Computed values

tetragonal Cd2ZnS3 (#119), (001)-plane biaxial strain: +3% | PET-OMat-S (machine-learned potential) | atomic volume 24.5 Å³ per atom
tetragonal titanium nickelide (TiNi) (#129) | DFT-PBEsol | atomic volume 13.1 Å³ per atom [experimental value: TiNi (P21/m): volume 13.64 Å³/atom (diffraction)]